DFT results

HSE06 hybrid DFT gives V_La× (site 3 of 3) in La5Y3Sb8 (R-3m, no. 166) (32-atom cell, from the pure elements) (remark: doubtful: it includes the strain energy of another functional's geometry) a defect formation energy of 6.4 eV.
HSE06 hybrid DFT predicts that Hg_Cd× (site 3 of 6) in Cd6HgSe7 (R3m, no. 160) (42-atom cell, from the pure elements) (remark: doubtful: it includes the strain energy of another functional's geometry) has a defect formation energy of 0.9 eV.
DFT (PBEsol) predicts that a (11-20) slab of ordered In0.75Ga0.25P0.25Sb0.75 (R3m, no. 160) (8.8 Å film) has a surface formation energy of 0.4 J m⁻².
DFT (PBEsol) gives Sc3Ni3LiZn2Al3 (Imm2, no. 44) an average volume per atom of 14 Å3/atom.
MS-PBEl predicts that Hf_Ca in ordered Ba0.5Sr0.25Ca0.25 (Cm, no. 8) (1 in 9) (remark: doubtful: it includes the strain energy of another functional's geometry) has a ΔE_sub of 3.1 eV.
HSE06 hybrid DFT gives V_Ba× (next to 6 S) in Ba3OS2 (P-3m1, no. 164) (24-atom cell) a theoretical widest DOS gap near the Fermi level E_F of 2.711 eV, a theoretical energy gap between occupied and unoccupied states of 0.000 eV, a cell spin magnetic moment of 2 μ_B and a largest single-site spin moment (m_max) of 0.277 μ_B.
r2SCAN meta-GGA predicts that Pd substituting for Li in ilmenite-type LiNbO3 (R-3) (1 in 8) has a theoretical widest DOS gap near the Fermi level E_F of 1.010 eV and a theoretical energy gap between occupied and unoccupied states of 0.000 eV. In experiments on undoped LiNbO3 (R3c), the band gap is 3.95 eV (optical absorption).
r2SCAN meta-GGA gives Sr2Au3AgAl4 (C222, no. 21) an electronic DOS in a window of about ±0.4 eV centered on the Fermi energy of 0.446 states/eV per atom.